Computed values

monoclinic Al$_{2}$Ga$_{6}$P$_{2}$Sb$_{5}$As (space group Cm, no. 8) by PET-OMAD-S (machine-learned potential) → atomic volume 26 Å3/atom
trigonal WSSe (space group P3m1, no. 156), (0001) plane strained biaxially by -0.75% by PET-OMat-S+D3(BJ) (machine-learned potential) → atomic volume 19 Å3/atom
tetragonal TaVSi (space group P4/nmm, no. 129) by PBEsol → atomic volume 14 Å3/atom
zinc-blende SiSn, (111) plane strained biaxially by -0.75% by PET-OMat-S (machine-learned potential) → atomic volume 28 Å3/atom
Fe2MnNi (space group Fm-3m) by PBEsol → atomic volume 11 Å3/atom
monoclinic Sc$_{2}$Si$_{2}$O$_{7}$ (space group P2$_{1}$/c, no. 14) by r2SCAN → atomic volume 11 Å3/atom [measured: Sc2Si2O7 (C2/m): volume 11.47 Å³/atom (diffraction)]
PbB2HfO6 (space group R-3) by HSE06 → atomic volume 12 Å3/atom
orthorhombic CaVCrB$_{6}$ (space group Imm2, no. 44), (001) plane strained biaxially by +0.8% by HSE06 → atomic volume 9 Å3/atom